Simulation summary

- rhombohedral CaScMg2Pd4 (R-3m, no. 166): r²SCAN (remark: metallic, and in good metals electrons carry most of the heat) K/μ 3.05, longitudinal sound velocity 4.14 km/s, transverse acoustic velocity 1.97 km/s, average sound speed v_avg 2.22 km/s, θ_Debye 253 K, theoretical minimum κL 0.66 W/m·K
- monoclinic CsPb3Br7 (C2/m, no. 12): r2SCAN+rVV10 K/μ 2.47, longitudinal sound velocity 2.54 km/s, transverse acoustic velocity 1.30 km/s, average sound speed v_avg 1.46 km/s, θ_Debye 134 K, theoretical minimum κL 0.27 W/m·K
- Ga2Se5 (I4/m): r2SCAN+rVV10 K/μ 1.12, longitudinal sound velocity 3.56 km/s, transverse acoustic velocity 2.28 km/s, average sound speed v_avg 2.50 km/s, θ_Debye 257 K, theoretical minimum κL 0.54 W/m·K
- rhombohedral zinc selenide (ZnSe) (R3m, no. 160): r²SCAN K/μ 2.18, longitudinal sound velocity 4.46 km/s, transverse acoustic velocity 2.38 km/s, average sound speed v_avg 2.66 km/s, θ_Debye 279 K, theoretical minimum κL 0.64 W/m·K [experimental value: ZnSe (F-43m): longitudinal speed of sound 4.37 km/s, transverse speed of sound 2.46 km/s, Debye temperature 278.5 K (from elastic constants, ultrasonic elastic constants at low temperature)]
- rhombohedral CuSiO3·H2O (R-3, no. 148): r²SCAN K/μ 2.28, longitudinal sound velocity 6.91 km/s, transverse acoustic velocity 3.64 km/s, average sound speed v_avg 4.07 km/s, θ_Debye 564 K, theoretical minimum κL 1.7 W/m·K
- tetragonal Hf5NbSi4 (P4/m, no. 83): r²SCAN (remark: metallic, and in good metals electrons carry most of the heat) K/μ 1.44, longitudinal sound velocity 5.43 km/s, transverse acoustic velocity 3.26 km/s, average sound speed v_avg 3.61 km/s, θ_Debye 413 K, theoretical minimum κL 0.98 W/m·K
- MgNi7As2 (I4/mmm): r²SCAN (remark: metallic, and in good metals electrons carry most of the heat) K/μ 2.73, longitudinal sound velocity 5.58 km/s, transverse acoustic velocity 2.77 km/s, average sound speed v_avg 3.11 km/s, θ_Debye 397 K, theoretical minimum κL 1.1 W/m·K
- rhombohedral Mn2Fe4GeSi (R-3m, no. 166): r²SCAN (remark: metallic, and in good metals electrons carry most of the heat) K/μ 1.83, longitudinal sound velocity 5.68 km/s, transverse acoustic velocity 3.19 km/s, average sound speed v_avg 3.55 km/s, θ_Debye 467 K, theoretical minimum κL 1.3 W/m·K
- tetragonal VFe4Co (P4/mmm, no. 123): r²SCAN (remark: metallic, and in good metals electrons carry most of the heat) K/μ 1.74, longitudinal sound velocity 6.14 km/s, transverse acoustic velocity 3.50 km/s, average sound speed v_avg 3.89 km/s, θ_Debye 508 K, theoretical minimum κL 1.4 W/m·K
- orthorhombic FeRh2Al8 (Immm, no. 71): r²SCAN (remark: metallic, and in good metals electrons carry most of the heat) K/μ 1.69, longitudinal sound velocity 7.01 km/s, transverse acoustic velocity 4.03 km/s, average sound speed v_avg 4.48 km/s, θ_Debye 546 K, theoretical minimum κL 1.4 W/m·K
- La2PdPtSb2 (P3m1): r2SCAN+rVV10 (remark: metallic, and in good metals electrons carry most of the heat) K/μ 2.50, longitudinal sound velocity 3.93 km/s, transverse acoustic velocity 2.01 km/s, average sound speed v_avg 2.25 km/s, θ_Debye 229 K, theoretical minimum κL 0.52 W/m·K
- tetragonal Cr5SiB2 (I4/mcm, no. 140): r²SCAN (remark: metallic, and in good metals electrons carry most of the heat) K/μ 1.03, longitudinal sound velocity 7.84 km/s, transverse acoustic velocity 5.10 km/s, average sound speed v_avg 5.60 km/s, θ_Debye 762 K, theoretical minimum κL 2.1 W/m·K
- orthorhombic Ba2BiInTe5 (Cmc2_1, no. 36): r2SCAN+rVV10 K/μ 1.92, longitudinal sound velocity 3.00 km/s, transverse acoustic velocity 1.67 km/s, average sound speed v_avg 1.85 km/s, θ_Debye 166 K, theoretical minimum κL 0.32 W/m·K
- Ba2MgMo4O10(SeO3)4 (P1): r2SCAN+U K/μ 2.09, longitudinal sound velocity 4.19 km/s, transverse acoustic velocity 2.27 km/s, average sound speed v_avg 2.53 km/s, θ_Debye 304 K, theoretical minimum κL 0.79 W/m·K
- cubic strontium nickelate (SrNiO3) (Pm-3m, no. 221): r2SCAN+U (remark: metallic, and in good metals electrons carry most of the heat) K/μ 2.01, longitudinal sound velocity 6.34 km/s, transverse acoustic velocity 3.46 km/s, average sound speed v_avg 3.86 km/s, θ_Debye 513 K, theoretical minimum κL 1.5 W/m·K
- Li3Y(BO3)2 (P21/c): r²SCAN K/μ 1.98, longitudinal sound velocity 6.94 km/s, transverse acoustic velocity 3.82 km/s, average sound speed v_avg 4.25 km/s, θ_Debye 584 K, theoretical minimum κL 1.7 W/m·K
- orthorhombic Ba3Ti2O7 (Fmm2, no. 42): r²SCAN K/μ 1.93, longitudinal sound velocity 5.36 km/s, transverse acoustic velocity 2.97 km/s, average sound speed v_avg 3.31 km/s, θ_Debye 405 K, theoretical minimum κL 1.1 W/m·K
- tetragonal CaIn2Se4 (I422, no. 97): r2SCAN+rVV10 K/μ 2.33, longitudinal sound velocity 3.34 km/s, transverse acoustic velocity 1.75 km/s, average sound speed v_avg 1.95 km/s, θ_Debye 193 K, theoretical minimum κL 0.42 W/m·K
- Sc4Co2In5 (P2/m): r²SCAN (remark: metallic, and in good metals electrons carry most of the heat) K/μ 1.67, longitudinal sound velocity 4.62 km/s, transverse acoustic velocity 2.66 km/s, average sound speed v_avg 2.96 km/s, θ_Debye 322 K, theoretical minimum κL 0.74 W/m·K
- tetragonal Ni12IrGe3 (P4/mmm, no. 123): r²SCAN (remark: metallic, and in good metals electrons carry most of the heat) K/μ 2.39, longitudinal sound velocity 5.72 km/s, transverse acoustic velocity 2.96 km/s, average sound speed v_avg 3.32 km/s, θ_Debye 441 K, theoretical minimum κL 1.3 W/m·K
- TaW4Ir5 (P4/mmm): r²SCAN (remark: metallic, and in good metals electrons carry most of the heat) K/μ 1.83, longitudinal sound velocity 5.38 km/s, transverse acoustic velocity 3.03 km/s, average sound speed v_avg 3.37 km/s, θ_Debye 406 K, theoretical minimum κL 1.0 W/m·K
- Y5P4Te (Immm): r²SCAN (remark: metallic, and in good metals electrons carry most of the heat) K/μ 1.44, longitudinal sound velocity 5.84 km/s, transverse acoustic velocity 3.51 km/s, average sound speed v_avg 3.88 km/s, θ_Debye 400 K, theoretical minimum κL 0.86 W/m·K
- tetragonal Sc2RuC2 (P4/mbm, no. 127): r²SCAN (remark: metallic, and in good metals electrons carry most of the heat) K/μ 1.42, longitudinal sound velocity 8.10 km/s, transverse acoustic velocity 4.88 km/s, average sound speed v_avg 5.39 km/s, θ_Debye 714 K, theoretical minimum κL 2.0 W/m·K
- rhombohedral LuBiO2 (R-3m, no. 166): r²SCAN (remark: metallic, and in good metals electrons carry most of the heat) K/μ 2.69, longitudinal sound velocity 4.29 km/s, transverse acoustic velocity 2.14 km/s, average sound speed v_avg 2.40 km/s, θ_Debye 275 K, theoretical minimum κL 0.71 W/m·K